DFT results

When V2IrGaO8 (space group C2/m) (pH: 7) is calculated with a Pourbaix diagram (r2SCAN+U, with tabulated energies of ions and oxides), the Pourbaix decomposition energy at pH 7 and 1.23 V is 0.11 eV per atom, the dissolved plus gaseous atom fraction on an O- and H-free basis (pH = 7, E = 1.23 V) is 50 % and the Pilling–Bedworth ratio for the O-containing solids formed at pH 7 and 1.23 V is 0.4.
When InZr3 (space group Pmma) (pH: 7) is calculated with a Pourbaix diagram (r2SCAN, with tabulated energies of ions and oxides), the Pourbaix decomposition energy at pH 7 and 1.23 V is 8.94 eV per atom, the dissolved plus gaseous atom fraction on an O- and H-free basis (pH = 7, E = 1.23 V) is 0.00 % and the Pilling–Bedworth ratio for the O-containing solids formed at pH 7 and 1.23 V is 1.9.